We ran r²SCAN+D3(BJ) on CaBaP2Te3Se3 (P1) and found that its theoretical minimum vertical band gap is 1.601 eV.
When Cd2Zn5S4Se3 (R3m) is calculated with PET-MAD-S 1.6 (machine-learned potential) (remark: without LO-TO splitting), the highest optical phonon frequency at Γ is 341 cm-1.
We ran r²SCAN on Mg3Ag2P2S (P4/mmm) (at 12 GPa) and found that its lattice parameter a is 3.730 Å, its unit cell dimension c is 9.191 Å, its calculated density is 4.968 g/cm³, its mean nearest-neighbour distance is 2.532 Å, its shortest Ag–neighbor distance in the first coordination shell is 2.638 Å and its maximum first-shell Ag–neighbour separation r_max is 2.908 Å.
In experiments on TaCo3 (Pm-3m), the volume is 12.36 Å³/atom (diffraction). We ran r²SCAN on L12 TaCo3 and found that its mean atomic volume is 11.7 Å³/atom.
We ran r²SCAN on Pb2SnHg2Te5 (lead tin mercury telluride) (R3m) and found that its theoretical band gap is 0.00 eV.
We ran PET-OMAD-S (machine-learned potential) on CsRbHgTe (cesium rubidium mercury telluride) (P-43m) and found that its highest zone-center phonon frequency of the computed cell is 96.02 cm-1 and its E − E(F-43m ordering) is -5.547 meV atom⁻¹.
Experiment gives Si3N4 (Fd-3m) a band gap of 4.8 eV (c (cubic)). We ran HSE06 on spinel Si3N4 and found that its theoretical band gap is 4.81 eV.
We ran r²SCAN on Ni6CuAgAl4 (I4/mmm) and found that its lattice parameter a is 4.002 Å, its unit cell dimension c is 17.88 Å, its calculated density is 7.324 g/cm³ and its mean nearest-neighbour distance is 2.457 Å.